First-principles data

Ba₅Nb₄O₁₅ (space group P3̄m1), 300 K | r2SCAN | size of cubic forces relative to harmonic forces in per cent for classical thermal motion: 15 | percentage contribution of four-phonon processes to the scattering of heat-carrying phonons: 9 | percentage contribution of tunneling to thermal conductivity: 20
2H epsilon-GaSe | HSE06 | electronic dielectric constant: 6.66 | RI: 2.58 | birefringence: 0.339 | normal-incidence reflectivity from ε∞: 0.195 | electronic contribution to the polarizability: 7.65 Å³ per formula unit; vs experiment: electronic permittivity = 7.3 (ε, single crystal, in the basal plane, 298 K, near 1 um, interference fringes), refractive index = 2.506 (at 1000 nm, along c, Mueller-matrix imaging ellipsometry), size of the birefringence = 0.34 (hexagonal, P-6m2, approximate)
AgAlGeSe₄ (space group I4̄) | r2SCAN+rVV10 | relative change in cell parameter a (%) for a relative volume change of 1%: 0.40 | Δc/c (%) per 1% ΔV/V: 0.20
SrGa₂As₂ (space group P2/m) | r2SCAN | energy above the convex hull: 0.0 meV/atom | cohesive energy: 3.43 eV/atom | crystal density: 5.13 g cm⁻³; vs experiment: density = 5.175 g/cm³ (monoclinic, 200 K, X-ray density)
Ge₄Se₃S (space group Pmn2₁) | r2SCAN (remark: signs depend on the cell's orientation) | nonlinear optical coefficient d33: -709 pm/V | nonlinear optical coefficient d31: 306 pm/V | nonlinear optical coefficient d32: 34.6 pm/V
Mg₂CoH₅ (space group P4/nmm) | r2SCAN | formation energy from the elements: -0.3 eV/atom; vs experiment: formation enthalpy = -215 kJ/mol
Cr5Ge3 (space group I4/mcm) | r2SCAN | u_rms,∥c(Cr, 298 K): 0.104 Å | u_rms of Cr perpendicular to c at 298 K: 0.087 Å | u_rms,∥c(Ge, 298 K): 0.090 Å | u_rms of Ge perpendicular to c at 298 K: 0.082 Å
D024 HfPt₃ | r2SCAN | maximum phonon frequency: 184 cm⁻¹ | arithmetic mean of the phonon frequencies: 121 cm⁻¹ | ΘD from the first moment of the phonon DOS: 233 K | maximum phonon gap width Δω_max: 0 cm⁻¹ | zero-point energy: 22.6 meV/atom | constant-volume specific heat capacity at 298 K: 0.127 J/(g K)
Sr₂CrTaO₆ (space group Fm3̄m) | r2SCAN+U (remark: has imaginary modes) | maximum imaginary frequency in the phonon spectrum (given as negative): -92 cm⁻¹ | maximum phonon frequency: 869 cm⁻¹
Gd₂CF₂ (space group P3̄m1) | r2SCAN | first moment of the normalized gadolinium partial phonon density of states: 126 cm⁻¹ | first moment of the normalized carbon partial phonon density of states: 414 cm⁻¹ | first moment of the normalized fluorine partial phonon density of states: 269 cm⁻¹
RbMnSb (space group P4/nmm) | r2SCAN+rVV10 and PBEsol+U | band center of the strongest IR absorption: 169 cm⁻¹ | intensity of the strongest IR band: 224 km/mol | sum of infrared (IR) band intensities: 288 km/mol | highest polar LO phonon frequency: 196 cm⁻¹
CaZnGe (space group P63/mmc), electrons | HSE06 + spin-orbit coupling | maximum S²σ/τ at 300 K: 32 ×10¹⁰ W/(m K² s) | maximum S²σ/τ at 600 K: 89 ×10¹⁰ W/(m K² s) | maximum S²σ/τ at 900 K: 120 ×10¹⁰ W/(m K² s)
CuIn₅Se₈ (space group F4̄3m) | r2SCAN+rVV10 (remark: without LO-TO splitting) | highest phonon wavenumber at q = 0 (without LO–TO splitting): 222 cm⁻¹
YbI₂ (space group P3̄m1), negative charge carriers (e⁻) | HSE06 + spin-orbit coupling | Seebeck coefficient (1e+18 cm⁻³ doping, 900 K): -706 μV/K | Seebeck coefficient (1e+19 cm⁻³ doping, 900 K): -508 μV/K | Seebeck coefficient (1e+20 cm⁻³ doping, 900 K): -313 μV/K | Seebeck coefficient (1e+21 cm⁻³ doping, 900 K): -135 μV/K
CdBeS₂ (space group P4̄m2), 300 K | r2SCAN | κL: 13 W/(m K) | κ_lat without phonon-isotope scattering: 14 W/(m K) | κph with boundary scattering for 100 nm grains: 7.0 W/(m K) | lattice heat diffusivity: 7.3 mm²/s | volumetric specific heat at constant volume: 1.82 MJ/(m³ K) | anharmonic linewidth/frequency (heat-capacity-weighted, %): 1.2
Al₃AsSe₃ (space group Cm) | r2SCAN+rVV10 and r2SCAN | largest thickness-shear coupling k²: 0.9 % | maximum effective transverse piezoelectric stress constant of a clamped thin film: 0.14 C/m² | maximum thin-film energy harvesting figure of merit: 0.28 GPa